Simulation summary

| Compound | Space group | Case | Method | Remark | Result | experiment |
|---|---|---|---|---|---|---|
| MgTe | F-43m | (110) surface, 6.9 Å film | PBE | - | computed band gap 2.3 eV | bulk MgTe (F-43m): band gap = 3.5 eV (quoted in the Experimental column of Table 1) |
| C₈Hf₇Zr | #123 | neutral Nᵢ center, 32-atom host supercell, chemical potentials taken from the elemental phases | PET-OMAD-S (machine-learned potential) | - | energy of formation 2.2 eV | - |
| BiSbSeTe2 | R3m | - | PBE+D3(BJ) | without LO-TO splitting | maximum zone-center phonon frequency (no LO-TO splitting) 171 cm^-1 | - |
| (010)-oriented AlInN₆Sc₄ surface | #12 | 9.4-Å-thick slab | PBEsol | - | surface energy 2.7 J m-2 | - |
| CrTaO4 | Cmmm | (010) surface, 6.6 Å film | PBEsol | - | surface energy 0.6 J m-2 | - |
| (100)-oriented B₂FeNi surface | #31 | 4.6-Å-thick slab | PBEsol | doubtful | workfunction 5.2 eV | - |
| hafnium dioxide (HfO₂) | #61 | P_{O} center (4-fold site), substituted fraction x = 1/32 | r2SCAN | - | computed maximum bandgap in the neighbourhood of the Fermi energy 2.221 eV; computed E_gap (HOMO-LUMO) 0.912 eV | undoped HfO2 (phase not stated): band gap = 5.65 eV (indirect) |
| Au₄Lu₃ScSn₄ | #215 | - | HSE06 | - | computed band gap 0.2 eV | - |